Simulation summary

r2SCAN0 gives ordered HgS0.25Se0.25Te0.5 in P-42m (with the lattice vectors of Cd4SSeTe2) (remark: doubtful: the run may have ended in a false, metastable or unconverged electronic or spin state) a theoretical smallest direct gap of 0.490 eV. HSE06 hybrid DFT gives trilithium tantalate (Li3TaO4) in I4/mmm a theoretical smallest direct gap of 3.145 eV. In the lab, Li3TaO4 (alloy, Fm-3m) shows a smallest direct gap of 4.95 eV (diffuse reflectance). DFT-LDA predicts that ordered WS0.25Se1.75 in P3m1 has a theoretical smallest direct gap of 1.101 eV. r2SCAN+rVV10 gives PbZnSSe in P3m1 a theoretical smallest direct gap of 0.932 eV. DFT (PBEsol) predicts that SnSiO4 in Cmmm (-0.8% uniaxial strain along [100]) has a theoretical smallest direct gap of 2.143 eV. DFT (PBEsol) predicts that ordered Si0.5Ge2.5N4 in Cc (-2.4% isotropic strain within the (001) plane) has a theoretical smallest direct gap of 3.181 eV. DFT (PBEsol) predicts that Li12CrMoN8 in P-4m2 has a theoretical smallest direct gap of 1.911 eV. HSE06 hybrid DFT predicts that Hf2TiSiO8 in I-4m2 ([110]–[001] shear strain: +2.4%) has a theoretical smallest direct gap of 5.545 eV.